| Crystal | Symmetry | Theory | Atomic volume [Å3/atom] | experiment |
|---|---|---|---|---|
| ordered Sr0.5Ca0.5RhO3 | C2/m | SevenNet-0 (machine-learned potential) | 12.0 | - |
| WV3S4Se2Te2 | P3m1 | r2SCAN+D3(BJ) | 20.1 | - |
| C18H12N4 | P-1 | rVV10 | 10.5 | volume = 11.19 Å³/atom (295 K, diffraction) |
| InGa2AlAs4 | P-42m | hybrid DFT (HSE06) | 24.1 | - |